crystal; symmetry; theory; remark; result
Pd2RhSc4; Cmmm, no. 65; DFT-r2SCAN; -; "mean Bader basin volume V_Bader of Sc 12.1 Å^3; mean Bader basin volume V_Bader of Rh 30.0 Å^3; mean Bader basin volume V_Bader of Pd 28.7 Å^3"
LaMnGaO5; Pbam; r²SCAN+U; -; "mean Bader basin volume V_Bader of La 17.3 Å^3; mean Bader basin volume V_Bader of Mn 6.7 Å^3; mean Bader basin volume V_Bader of Ga 8.3 Å^3; mean Bader basin volume V_Bader of O 12.6 Å^3"
FeGeIrO6; P-31c, no. 163; r²SCAN+U; -; "G 93.0 GPa; Young's modulus E 242 GPa; Poisson's ratio 0.30; calculated density 7.53 g/cm³; hydrostatic bulk modulus 193 GPa; universal elastic anisotropy index 0.18"
PtS6Br2; P-1, no. 2; r²SCAN+rVV10; -; electron effective mass 1.20 m_e
MnKClF2; P4/mmm, no. 123; r²SCAN+U; -; "energy above the hull (EAH) 65 meV atom⁻¹; calculated density 3.04 g/cm³"
Zn3PtCa3; C2/m, no. 12; DFT-r2SCAN; -; "G 16.4 GPa; Young's modulus E 43.9 GPa; Poisson's ratio 0.33; calculated density 5.16 g/cm³; hydrostatic bulk modulus 43.6 GPa; universal elastic anisotropy index 1.6"
Ba2AsAt; R-3m, no. 166; DFT-HSE06; -; calculated bandgap energy 1.87 eV
Pd6Fe3Cr; P21/m, no. 11; DFT-r2SCAN; -; "Cr 3d electron count per atom (filled states) 4.9; occupied Cr 3d band centre relative to E_F -1.78 eV; Fe 3d electron count per atom (filled states) 6.4; occupied Fe 3d band centre relative to E_F -3.61 eV; Pd 4d electron count per atom (filled states) 9.4; occupied Pd 4d band centre relative to E_F -3.20 eV"
MgAs2Te4; R-3m; r²SCAN+rVV10; -; "calculated a_V (lowest direct gap) 4.30 eV; hydrostatic bulk modulus 32.1 GPa"
Li4Ta3NbO12; R3; DFT-r2SCAN; -; "ab-plane effective electron mass 3.4 m_e; c-axis electron effective mass 1.3 m_e"
GaSc5Te4; I4/m, no. 87; DFT-r2SCAN; -; Fermi-level DOS including spin-orbit effects 0.45 per eV per atom
InAu6Ag3; P21/m, no. 11; DFT-r2SCAN; -; "In 5p electron count per atom (filled states) 2.4; occupied In 5p band centre relative to E_F -4.39 eV"
Ba7AgB6O18; P-1, no. 2; DFT-r2SCAN; -; "hydrostatic pressure coefficient of the energy gap 54.6 meV/GPa; calculated band gap volume deformation potential -3.23 eV; calculated a_V (lowest direct gap) -3.20 eV; hydrostatic bulk modulus 59.1 GPa"
Fe2Ta3; P4/mmm, no. 123; DFT-r2SCAN; -; "PDOS(E_F) of tantalum 5d orbitals per eV per atom of Ta 0.59; PDOS(E_F) of iron 3d orbitals per eV per atom of Fe 0.43"
BiSCl; Pnma; r²SCAN+rVV10; -; "density-of-states mass of conduction electrons 1.6 m_e; N_c at 300 K 4.9e+19 cm⁻³; energy distance from the lowest conduction band to the next 0.08 eV; m_h 1.5 m_e; hole DOS effective mass 4.1 m_e; valence-band effective DOS at 300 K 2.1e+20 cm⁻³"
CuPt3Sr4; Pmm2, no. 25; DFT-r2SCAN; -; Fermi-level DOS including spin-orbit effects 0.30 per eV per atom
Mo3Cu2YbO12; P21/m, no. 11; r²SCAN+U; One compound that might be among its lowest competing phases, YbCuMo2O8 (from the Materials Project, space group Pbca, with 96 atoms in its primitive cell), went uncalculated, so the energy above the hull may be too low; energy above the hull (EAH) 0.0 meV atom⁻¹
GaRhSc2; P4/mmm, no. 123; DFT-r2SCAN; -; "minimum Sc–Ga interatomic distance 2.84 angstrom; minimum Sc–Rh interatomic distance 2.84 angstrom"
MoHfGe; Pnma, no. 62; DFT-r2SCAN; -; "volume-normalized absorption cross section of a small nanosphere in water (400–700 nm) 11 μm²/μm³; volume-normalized absorption cross section of a small nanosphere in water (700–1350 nm) 5.2 μm²/μm³"
ZnV6; R-3, no. 148; DFT-r2SCAN; -; "G 56.8 GPa; Young's modulus E 150 GPa; Poisson's ratio 0.32; calculated density 6.52 g/cm³; hydrostatic bulk modulus 139 GPa; universal elastic anisotropy index 0.16"
C2H6N8O4; P-1, no. 2; r²SCAN+rVV10; -; "electron effective mass at 3° from the a axis 5.3 m_e; effective electron mass along a direction 14° from [010] 5.7 m_e; electron m* at 6° relative to the a–b plane normal 44 m_e"
GaCu2SrF8; P-1, no. 2; r²SCAN+U; -; "PDOS(E_F) of strontium 4d orbitals per eV per atom of Sr 0.019; PDOS(E_F) of copper 3d orbitals per eV per atom of Cu 2.32; PDOS(E_F) of gallium 4s orbitals per eV per atom of Ga 0.017; PDOS(E_F) of gallium 4p orbitals per eV per atom of Ga 0.015; PDOS(E_F) of fluorine 2p orbitals per eV per atom of F 0.096"
α-AlLiO2; -; r²SCAN with spin–orbit coupling; -; "spin splitting of the valence band 0.00 meV; valence-band spin-splitting coefficient α 0.00 eV Å; spin-splitting energy ΔE (CB) 0.00 meV; coefficient α of the linear-in-k spin splitting in the conduction band 0.00 eV Å"
DyNa3Cl6; P21/c, no. 14; r²SCAN+rVV10; -; compression modulus 25 GPa